r²SCAN run on Ni3SO6 [R3], spins alternating (10-10) planes (remark: doubtful: it includes the strain energy of another functional's geometry) finished: energy relative to the ferromagnetic start = 26.93 meV per Ni atom
GGA-PBEsol run on Ba2NiWO6 [Fm-3m], +4.5% shear strain between [110] and [001] finished: calculated band gap = 0.81 eV [experiment: unstrained Ba2NiWO6 (Fm-3m): band gap = 3.2 eV (powder, UV-visible diffuse reflectance)]
GLLB-SC run on PbZrO3 [P4mm], on the lattice of PbTiO3 finished: hole mass (harmonic mean over directions) = 0.549 m_e
GGA-PBEsol run on MnPdAsCl [P3m1], at a pressure of 4 GPa finished: mean Fermi velocity = 2.861 10⁵ m/s, largest spin moment on one atom = 2.942 μB
GGA-PBEsol run on Mn3Fe3Ni4 [P4/mmm], +1.2% uniaxial strain along [110] (remark: doubtful) finished: volume = 10.6 Å³/atom
MACE-MPA-0 (machine-learned potential) run on SnP2 [Pa-3] finished: shear modulus (Hill average) = 35.85 GPa, Young's modulus (Hill average) = 88.97 GPa, elastic constant C11 = 112.9 GPa, elastic constant C12 = 29.36 GPa, elastic constant C44 = 32.37 GPa, Poisson's ratio (Hill average) = 0.241
mBJ run on Sr2ZrTiO6 [Amm2], Amm2 starting geometry finished: calculated smallest direct gap = 4.029 eV
GGA-PBEsol run on ilmenite CdSnO3 [R-3] finished: electron effective mass = 0.16 m_e
MACE-MPA-0 (machine-learned potential) run on RuIrNiSi6 [P3m1] (remark: without LO-TO splitting) finished: highest zone-center phonon = 344 cm-1
WC run on Ti3CN2 [I4/mmm] (remark: doubtful: it includes the strain energy of another functional's geometry) finished: formation energy = -1.64 eV/atom
LDA run on Se [P3121], +1.5% biaxial strain in the (0001) plane finished: volume = 23.3 Å³/atom [experiment: unstrained Se (P3121): volume = 26.10 Å³/atom (diffraction)]
GGA-PBE run on Cr4HfVC4 [C2/m] finished: volume = 10.4 Å³/atom
PET-MAD-S 1.6 (machine-learned potential) run on PdAg2ZnAl4 [Amm2] finished: volume = 16.0 Å³/atom
GGA-PBEsol run on RuFe2Pd [P4/mmm], at 8 GPa (remark: doubtful) finished: density of states within about 0.4 eV of the Fermi level = 1.246 states/eV per atom, largest spin moment on one atom = 2.699 μB
PBEsol0 run on α-GeTe [R3m], at a pressure of 4.5 GPa finished: calculated smallest direct gap = 1.073 eV
PBE+U run on MnFeW2O8 [C2/m] finished: lattice constant a = 10.64 Å, lattice constant b = 9.645 Å, lattice constant c = 7.335 Å, β of the conventional cell = 106.6 °
GGA-PBE run on tetragonal WSi2 finished: density of states within about 0.2 eV of the Fermi level = 0.092 states/eV per atom
HSE06 run on VCuI2F [C2/m] finished: largest spin moment on one atom = 2.114 μB
PW91 run on Pb2RuNbO6 [P4/mmm] (remark: doubtful: it includes the strain energy of another functional's geometry) finished: formation energy = -1.63 eV/atom
GGA-PBEsol run on Y6ScGaN8 [P2/m] finished: formation energy = -1.64 eV/atom
MACE-MPA-0 (machine-learned potential) run on Y2Sc2InN5 [R3m] finished: formation energy = -1.38 eV/atom
GGA-PBEsol run on TiPbCSn [P3m1], at a pressure of 4 GPa (remark: doubtful) finished: spin polarisation near the Fermi level = 2.82 %, largest spin moment on one atom = 0.544 μB
PET-OMat-S (machine-learned potential) run on CaScBiTe2Se2 [P2/m] finished: lowest optical phonon at the zone centre (negative if imaginary) = 47.40 cm⁻¹
WC run on Hf3S4Se2, 2D form, isotropic in-plane strain of -0.75% (remark: doubtful) finished: ionization potential = 5.84 eV